Simulation summary

- Co2 O4 Ru1 (Imma, #74), uniaxial strain ε = -1% along [010]: CHGNet 0.3.0 (machine-learned potential) energy relative to the unstrained structure 0.330 meV per atom, axial stress under uniaxial loading (tensile positive) -0.911 GPa
- ordered AgSn0.5Si0.5 (Pmn21, #31): DFT (r2SCAN) formation enthalpy 0.29 eV/atom
- Ge1 Mo1 Si1 (I4mm, #107), uniaxial strain ε = -1.5% along [001]: MACE-MPA-0 (machine-learned potential) energy relative to the unstrained structure 3.588 meV per atom, axial stress under uniaxial loading (tensile positive) -5.332 GPa
- NaBiTi2O6 (R3), at 4 GPa: DFT (LDA) calculated smallest valence-to-conduction band gap at the same k-point 2.673 eV [experiment: NaBiTi2O6 (alloy, R3c) at ambient pressure: band gap = 3.26 eV (diffuse reflectance)]
- TiSiC2 (P3m1): SevenNet-l3i5 (machine-learned potential) compression modulus 157 GPa
- cubic perovskite CsHgF3 (Pm-3m, #221): DFT (PBE) formation enthalpy -1.99 eV/atom
- O3 Sc1 Ti1 (Pm-3m, #221), P = 4 GPa: DFT (r2SCAN) DOS near EF (about ±0.2 eV) 0.520 states/eV per atom
- Ruddlesden–Popper Sr3Ru2O7 (I4/mmm, #139): hybrid DFT (HSE06) calculated energy gap 0.00 eV
- zinc-blende AlN, +2% equibiaxial strain in (111), other strain components zero: MACE-MPA-0+D3(BJ) (machine-learned potential) energy relative to the unstrained structure 13.51 meV per atom, average in-plane stress (σxx + σyy)/2 (tensile > 0) 9.888 GPa
- Ge2 O6 Ti1 Zr1 (Pmm2, #25): DFT (LDA) electron effective mass 0.44 mₑ
- As3 Ga2 In4 Sb3 (Amm2, #38): MACE-MPA-0 (machine-learned potential) mean atomic volume 25.4 Å³ per atom
- face-centered cubic Pd: GFN1-xTB (tight binding) mean atomic volume 15.8 Å³ per atom [experiment: volume = 14.71 Å³/atom (diffraction)]